First-principles data

optB86b-vdW gives half-Heusler RhHfSb a magnetic moment per atom of 0.0 μB per atom.
r2SCAN gives AlLaCaSiO<sub>6</sub> [F-43m, cubic] a bulk modulus B<sub>0</sub> of 222 GPa.
r2SCAN gives Be<sub>7</sub>Cu<sub>5</sub> [R-3m, rhombohedral] a mass density of 5.70 g/cc, a cohesive energy E<sub>c</sub> of 3.95 eV per atom and a D(E<sub>F</sub>) of 0.193 per eV per atom.
In the lab, ZnCd2Se3 (alloy, P63mc) shows a band gap of 1.99 eV (295 K, photoluminescence). HSE06 predicts that ZnCd<sub>2</sub>Se<sub>3</sub> [Imm2, orthorhombic] has a theoretical smallest direct gap of 1.71 eV.
r2SCAN, from the Fermi surface predicts that CdTaS2 [P63/mmc] has a mean plasma energy ħω_p from r²SCAN of 3.99 eV.
r2SCAN gives SnAl<sub>2</sub>ZnN<sub>4</sub> [P-42m, tetragonal] a formation energy of -0.8 eV per atom.
r2SCAN+U predicts that V<sub>4</sub>BaO<sub>9</sub> [P2/c, monoclinic] has an elastic shear modulus of 53 GPa and a Young's modulus (Y) of 132 GPa.
Boltzmann equation in r2SCAN predicts that BeZnS<sub>2</sub> [R3m, rhombohedral] (temperature: 300) has a r2SCAN BTE lattice thermal conductivity at room temperature, averaged over x, y and z of 26.32 W/mK, a smallest principal value of the lattice thermal conductivity tensor at room temperature calculated with the r²SCAN functional of 22.7 W/mK, a ratio of maximum to minimum directional lattice thermal conductivity at room temperature from the Boltzmann transport equation with the r2SCAN functional of 1.24, a mean phonon Γ/ω at room temperature (r2SCAN BTE) of 0.80 % and a Wigner coherence term as a fraction of the total lattice thermal conductivity at room temperature (r2SCAN, Boltzmann transport) of 0.00 %.
r2SCAN predicts that IrMo<sub>2</sub>B<sub>6</sub> [Cmcm, orthorhombic] has a formation energy of -0.4 eV per atom.
HSE06 gives MoWO<sub>4</sub> [P2<sub>1</sub>, monoclinic] a mass density of 8.71 g/cc and a formation energy ΔE<sub>cp</sub> relative to the most competing phases of 20 meV/atom.
r2SCAN+D4 gives the (0001) surface of Ag<sub>4</sub>Li<sub>2</sub>Te<sub>3</sub> [P-3m1, trigonal] an E<sub>surf</sub> of 0.3 J/m².
r2SCAN+rVV10 gives SbAs [Pnma] a magnetic moment per atom of 0.0 μB per atom.
r2SCAN gives Zr<sub>4</sub>Hf<sub>2</sub>CsAs<sub>3</sub>Te<sub>6</sub> [C2/m, monoclinic] a plasma energy along the a direction of 3.73 eV, a b-axis plasma frequency of 3.66 eV, a plasma frequency for light polarized along c of 0.21 eV and an intermediate-to-minimum plasma frequency ratio of 12.2.
r2SCAN predicts that NaLiC12 [Immm] has a formation energy of 0.0 eV per atom.
r2SCAN+U, of the electrons alone, at long wavelengths gives W<sub>3</sub>TeO<sub>12</sub> [R-3, rhombohedral] a double refraction of 0.013 and an index of refraction (n) of 2.456.
r2SCAN predicts that the (0 0 1) surface of SnTi<sub>2</sub>O<sub>5</sub> [Cmcm, orthorhombic] has an E<sub>surf</sub> of 0.2 J/m².